Calculated properties

## HfZr3Se8 (R-3m, rhombohedral)
DFT (PBEsol) results
volumetric mass density: 7.093 g/cm3
avg. NN distance r_NN: 2.668 Å
lattice parameter along the a axis: 4.959 Å
unit cell dimension c: 35.74 Å
mean Se-site bond distance (CN = 4): 2.827 Å

## AlScLu2O6 (P-6m2, hexagonal)
DFT (PBEsol) results
volumetric mass density: 7.096 g/cm3
avg. NN distance r_NN: 1.997 Å
lattice parameter along the a axis: 3.446 Å
unit cell dimension c: 11.78 Å
mean Lu-site bond distance (CN = 6): 2.230 Å

## LiZn2Tl (I4/mmm)
DFT (PBE) results
volumetric mass density: 7.649 g/cm3
avg. NN distance r_NN: 2.945 Å
lattice parameter along the a axis: 4.165 Å
unit cell dimension c: 8.560 Å
mean Zn-site bond distance (CN = 12): 2.973 Å

## Hg3Mg3Se2Te4 (P3m1, trigonal)
DFT (PBEsol) results
volumetric mass density: 5.893 g/cm3
avg. NN distance r_NN: 2.716 Å
lattice parameter along the a axis: 4.483 Å
unit cell dimension c: 21.74 Å
mean Mg-site bond distance (CN = 4): 2.702 Å

## PdPtFe2 (P4/mmm, tetragonal), AFM, alternating (110) planes
DFT (PBEsol) results
volumetric mass density: 12.98 g/cm3
avg. NN distance r_NN: 2.635 Å

## TaTiGe2 (R-3m, rhombohedral)
DFT (PBE) results
volumetric mass density: 8.719 g/cm3
avg. NN distance r_NN: 2.601 Å
lattice parameter along the a axis: 3.682 Å
unit cell dimension c: 18.20 Å
mean Ge-site bond distance (CN = 6): 2.612 Å

## AgKF3 (I4/mcm, tetragonal)
DFT (PBE) results
volumetric mass density: 4.013 g/cm3
avg. NN distance r_NN: 2.357 Å
lattice parameter along the a axis: 6.207 Å
unit cell dimension c: 8.763 Å
mean K-site bond distance (CN = 12): 3.102 Å

## Fe2OS (P3m1, trigonal)
DFT (PBEsol) results
remark: not the ground state; doubtful
volumetric mass density: 5.628 g/cm3
avg. NN distance r_NN: 1.928 Å
lattice parameter along the a axis: 3.207 Å
unit cell dimension c: 5.291 Å
mean Fe-site bond distance (CN = 4): 2.005 Å

## HfSi (Cmmm, orthorhombic)
DFT (LDA) results
volumetric mass density: 10.34 g/cm3
avg. NN distance r_NN: 2.706 Å
lattice parameter along the a axis: 3.837 Å
b lattice parameter: 4.531 Å
unit cell dimension c: 3.815 Å
mean Hf-site bond distance (CN = 12): 2.879 Å
expt.: HfSi (FeB type, Pnma): density 10.27 g/cm³

## Te2SnO6 (P21/c)
DFT (PBEsol) results
volumetric mass density: 4.989 g/cm3
avg. NN distance r_NN: 1.916 Å
lattice parameter along the a axis: 5.548 Å
b lattice parameter: 6.952 Å
unit cell dimension c: 9.739 Å
angle between the a and c axes of the conventional cell: 123.6 deg

## Sn4Ag (P-6m2, hexagonal)
DFT (PBEsol) results
volumetric mass density: 7.952 g/cm3
avg. NN distance r_NN: 3.136 Å
lattice parameter along the a axis: 3.290 Å
unit cell dimension c: 25.95 Å
mean Sn-site bond distance (CN = 12): 3.285 Å

## Li2Pt (P63/mmc)
DFT (PBEsol) results
volumetric mass density: 8.776 g/cm3
avg. NN distance r_NN: 2.478 Å
lattice parameter along the a axis: 4.257 Å
unit cell dimension c: 5.038 Å
average distance from the Li site to the atoms in its nearest-neighbour shell: 2.680 Å

## PbSn3SeS3 (Imma, orthorhombic)
DFT (r2SCAN) results
volumetric mass density: 5.950 g/cm3
avg. NN distance r_NN: 2.933 Å
lattice parameter along the a axis: 8.359 Å
b lattice parameter: 11.80 Å
unit cell dimension c: 8.354 Å

## Sc4C2Ge (R3m, rhombohedral)
rev-vdW-DF2 results
volumetric mass density: 3.547 g/cm3
avg. NN distance r_NN: 2.304 Å
lattice parameter along the a axis: 3.661 Å
average distance from the Sc site to the atoms in its nearest-neighbour shell: 2.289 Å

## Be3NBi (Pmmm, orthorhombic)
DFT (PBE) results
volumetric mass density: 6.318 g/cm3
avg. NN distance r_NN: 1.968 Å
lattice parameter along the a axis: 2.920 Å
b lattice parameter: 3.418 Å
unit cell dimension c: 6.582 Å
mean N-site bond distance (CN = 6): 1.772 Å

## TaSi4C5 (R3m, rhombohedral)
DFT (PBEsol) results
volumetric mass density: 5.277 g/cm3
avg. NN distance r_NN: 1.912 Å
lattice parameter along the a axis: 3.134 Å
unit cell dimension c: 39.20 Å
mean Ta-site bond distance (CN = 4): 2.059 Å

## Zn4SbAs (P4mm, tetragonal)
DFT (PBE) results
volumetric mass density: 6.423 g/cm3
avg. NN distance r_NN: 2.718 Å
lattice parameter along the a axis: 4.208 Å
unit cell dimension c: 6.691 Å
average distance from the Zn site to the atoms in its nearest-neighbour shell: 2.941 Å

## Ta6CN2 (P-31m, trigonal), P-31m ordered phase, 33% dissimilar pairs
DFT (r2SCAN) results
volumetric mass density: 15.42 g/cm3
avg. NN distance r_NN: 2.158 Å
lattice parameter along the a axis: 5.331 Å
unit cell dimension c: 9.853 Å

## As2O3 (Fdd2)
DFT (r2SCAN) results
volumetric mass density: 3.671 g/cm3
avg. NN distance r_NN: 1.783 Å
lattice parameter along the a axis: 8.559 Å
b lattice parameter: 18.57 Å
unit cell dimension c: 4.504 Å
mean As-site bond distance (CN = 4): 2.136 Å
expt.: As2O3 (phase not stated): density 3870 kg/m³

## Zn2SSe (P3m1, trigonal)
rev-vdW-DF2 results
volumetric mass density: 4.217 g/cm3
avg. NN distance r_NN: 2.338 Å
lattice parameter along the a axis: 3.952 Å
unit cell dimension c: 21.12 Å
average distance from the Zn site to the atoms in its nearest-neighbour shell: 2.586 Å

## 3C-GaP
DFT (LDA) results
volumetric mass density: 4.256 g/cm3
avg. NN distance r_NN: 2.337 Å
lattice parameter along the a axis: 5.397 Å
mean Ga-site bond distance (CN = 4): 2.337 Å
expt.: density 4.129 g/cm³ (300 K), a = 5.451 Å (powder X-ray diffraction)

## NbV4C5 (I4/mmm, tetragonal)
DFT (PBE) results
volumetric mass density: 6.212 g/cm3
avg. NN distance r_NN: 2.061 Å
lattice parameter along the a axis: 3.005 Å
unit cell dimension c: 21.12 Å
mean V-site bond distance (CN = 6): 2.113 Å

## Al3B5N4As4 (Cm)
DFT (PBE) results
volumetric mass density: 3.567 g/cm3
avg. NN distance r_NN: 1.770 Å
lattice parameter along the a axis: 13.88 Å
b lattice parameter: 2.675 Å
unit cell dimension c: 12.40 Å
angle between the a and c axes of the conventional cell: 97.27 deg

## PbHf3C3Sn (P3m1), at 6 GPa
DFT (PBEsol) results
volumetric mass density: 10.50 g/cm3
avg. NN distance r_NN: 2.268 Å
mean Pb-site bond distance (CN = 7): 3.205 Å